| Crystal | Space group | System | Functional | Remark | Calculated bandgap [eV] | lab value |
|---|---|---|---|---|---|---|
| Mn4AlSnC2 | P-6m2, No. 187 | - | PBEsol+DMFT | not the ground state | 0.00 | - |
| YbAuIn2(001) surface | Cmcm, No. 63 | 15.0 Å thick | HSE | - | 0.00 | - |
| AuBiO2(001) surface | P21/m, No. 11 | 11.8 Å thick | HISS | - | 2.64 | - |
| In2Al2PAs3 | Cmm2, No. 35 | - | GW (G0W0 from r²SCAN) | - | 1.82 | - |
| CaScAu4(110) surface | P4/mmm, No. 123 | 10.1 Å thick | GGA-PBEsol | - | 0.00 | - |
| YAu8Al2 | C2/m | (110) surface, 4.0 Å film | SG4 | - | 0.00 | - |
| Hf2TaZr3GaBi2 | Amm2, No. 38 | - | SCAN | - | 0.00 | - |
| NbTe2 (niobium ditelluride) | P-6m2, No. 187 | isolated sheet, layer count 2 | PBEsol+DMFT | - | 0.00 | bulk NbTe2 (C2/m): band gap 0 eV (a metal, no gap) |
| YSc2Pd3(101) surface | P4/mmm, No. 123 | 9.4 Å thick | HSE | - | 0.00 | - |
| Pd2AgZn6 | P-62m | (10-10) surface, 6.4 Å film | r²SCAN+SOC | - | 0.00 | - |
| Ca2MnI6 | P-31m, No. 162 | isolated sheet, layer count 2 | HSE | - | 4.17 | - |
| Ca4ZnO5 | I4, No. 79 | - | HISS | - | 5.77 | - |